DFT results

TlReCl6 (P42/mmc)
functional: r2SCAN+rVV10
theoretical bandgap: 0.00 eV

NaCl-type rubidium bromide
functional: the RPA on the volume (on PBEsol's orbitals)
RPA equilibrium volume: 40.23 Å³ per atom
observed: volume = 40.65 Å³/atom (diffraction)

Pb2MgF6 (I4/mmm)
functional: DFT-HSE06
theoretical bandgap: 6.11 eV

Ti8Co16Ga3Ge4C2 (R-3m)
functional: DFT-r2SCAN
volume: 11.8 Å³ per atom

Sr11Cu2S7 (R3m), no spin
functional: DFT-r2SCAN
theoretical bandgap: 0.00 eV

(PCl4)(Cl2)(Br3) (P1)
functional: r2SCAN+D4
density: 2.54 g/cm3

SrMn2Bi2 (I4/mmm), transition: Néel
functional: r2SCAN+rVV10 fit to orders
Néel temperature in the mean-field approximation from a fit to the energies of magnetic configurations: 821 K
paramagnetic Curie temperature θ_p by total-energy mapping of magnetic orders: -1278 K
magnon bandwidth from energy mapping: 94 meV
magnon speed from a fit to the energies of magnetic configurations: 31.8 km/s

CsFeBr4 (P-1)
functional: r2SCAN+rVV10
formation enthalpy: -1.21 eV/atom

CsRbSe (I4/m)
functional: r2SCAN+rVV10
volume: 43.5 Å³ per atom

TiPdGe (P-62m)
functional: DFT-PBE
density: 7.92 g/cm3
formation energy with respect to competing phases: 27 meV atom⁻¹
cohesive energy per atom: 4.93 eV/atom
N(E_F): 0.42 per eV per atom

Sr4Mn7As6Se2 (Cm)
functional: r2SCAN+rVV10
density: 4.90 g/cm3
formation energy with respect to competing phases: 78 meV atom⁻¹
cohesive energy per atom: 3.95 eV/atom

B33 ZrNi (Cmcm), (111) surface, no spin
functional: DFT-r2SCAN
workfunction: 3.85 eV

aluminum selenide (Al2Se3) (Pca21)
functional: HSEsol
theoretical bandgap: 3.47 eV
observed: Al2Se3 (defect wurtzite, P63mc): band gap = 3.1 eV (300 K)

PbSCl (C2/m)
functional: r2SCAN+rVV10
theoretical bandgap: 1.66 eV

CsScCl3 (P63/mmc)
functional: DFT-r2SCAN
formation enthalpy: -2.30 eV/atom

NiCrO2 (R-3m)
functional: r2SCAN+U
G-modulus: 71 GPa
elastic modulus (E): 187 GPa